DFT results

formula	symmetry	case	lab value	functional	remark	result
tetragonal IrNiCu2	P4mm	-	-	RPBE	doubtful: it includes the strain energy of another functional's geometry	energy of formation 0.1 eV/atom
tetragonal ScNbO4 (scandium niobate)	P-4m2	-	-	mBJ	-	hole mass (harmonic mean over directions) 1.443 m_e
CdZn2Te3	Cm	Cm order with 50% unlike pairs	-	HSE06@PBE	-	calculated band gap 1.6 eV
monoclinic YIn2N3	C2/c	(001)-plane biaxial strain: -3%	-	r²SCAN	-	longest distance from Y to its first shell of neighbours 2.391 Å; strain normal to the (001) plane 1.623 %
cubic Ba2SnTiO6	Fm-3m	uniaxially strained by -3% along [110], zero transverse strain	-	PBEsol	-	uniaxial stress, positive in tension -10.12 GPa
rhombohedral Sc2PbSnO6	R3	under +2.25% shear between [1-100] and [11-20]	-	PBEsol	-	mean electron mass 0.76 m_e
CdHgZn3Te5	Cm	+2% uniaxial strain along [001]	-	PBEsol	-	longest distance from Hg to its first shell of neighbours 2.814 Å; mean transverse strain -0.749 %
tetragonal SnSrTa2O6	P4/mmm	-	-	MACE-MPA-0 (machine-learned potential)	-	volume 13 Å³/atom
tetragonal Cs2SnBrClI4	I4mm	-	-	r²SCAN+D3(BJ)	-	volume 41 Å³/atom
rock-salt SnS	Fm-3m	-	SnS (Pnma): bulk modulus = 36.6 GPa (synchrotron powder XRD under pressure)	AM05	-	bulk modulus 60 GPa
tetragonal WNbSi4	P4/mmm	-	-	PBEsol	-	energy of formation -0.5 eV/atom
orthorhombic SnHgSeTe	Pmm2	+4.5% strain applied along the [010] axis	-	rSCAN	-	calculated band gap 0.0 eV